Formula; Space group; Case; Functional; Average volume per atom [Å3/atom]; observed
ZrCu2In; Fm-3m; -; PET-OMAD-S (machine-learned potential); 15.9; volume = 16.15 Å³/atom (diffraction)
AuCd; #194; -; WC; 21.6; AuCd (Pm-3m): volume = 18.30 Å³/atom (diffraction)
LuNi2B2C; #139; -; DFT (r2SCAN); 10.4; -
Mg8Sn3Ge; #221; -; PET-OMAD-S (machine-learned potential); 24.5; -
delta-TiH2; Fm-3m; at 6 GPa; DFT (r2SCAN); 6.9; TiH2 (Fm-3m) at ambient pressure: volume = 7.25 Å³/atom (diffraction)
wurtzite GaP; #186; -; DFT (LDA); 19.7; GaP (F-43m): volume = 20.24 Å³/atom (diffraction)
W3Cu; #221; -; EAM (force field); 16.1; -
LaAuGe; P63mc; +0.8% uniaxial strain along [0001]; DFT-PBEsol; 23.1; unstrained LaAuGe (P63mc): volume = 23.45 Å³/atom (diffraction)